Calculated properties

AlYAg$_{2}$ (Fm$\bar{3}$m) by r²SCAN -> density 7.013 g/cm³, average distance from each atom to its closest neighbor 2.943 angstrom, a 6.797 angstrom, mean Al–neighbor distance (8 nearest neighbors) 2.943 angstrom
Ti$_{4}$IrCu (P4/mmm) by GGA-PBEsol -> ΔE$_{f}$ -0.40 eV atom⁻¹
CaMgSbI, sheet, two layers, parallel, I over Sb by HSEsol -> electron affinity χ 3.55 eV
Mg$_{4}$CoCu$_{3}$ (P4/mmm) by GGA-PBEsol -> ΔE$_{f}$ 0.02 eV atom⁻¹
LuIrAl$_{2}$ (Cmcm) by MACE-MPA-0 (machine-learned potential) -> compression modulus 110 GPa
cubic potassium cadmium fluoride by SevenNet-0 (machine-learned potential) -> volume 17.9 A^3/atom; vs experimental value: KCdF3 (Pnma): volume = 16.13 Å³/atom (diffraction)
ordered ZnGa$_{0.5}$Al$_{0.5}$ (C2/m) by GGA-PBEsol -> mean density of states in a window of roughly ±0.4 eV centred on E$_{F}$ 0.312 states/eV per atom
K2ZnCdF6 (P4/mmm), 1:1 superlattice by BLYP+D3(BJ) -> calculated band gap 3.25 eV
ordered MgS$_{0.25}$Se$_{0.75}$ (I$\bar{4}$2m) by GGA-PBEsol -> calculated band gap 2.65 eV
NaTbSe2 (R-3m) by TASK -> magnetization M 1.50 Bohr magnetons per atom
AgFeCl$_{3}$I (P1) by r²SCAN -> ΔE$_{f}$ -0.83 eV atom⁻¹
Zr$_{8}$NiPtAl$_{2}$ (P422) by GGA-PBEsol -> ΔE$_{f}$ -0.43 eV atom⁻¹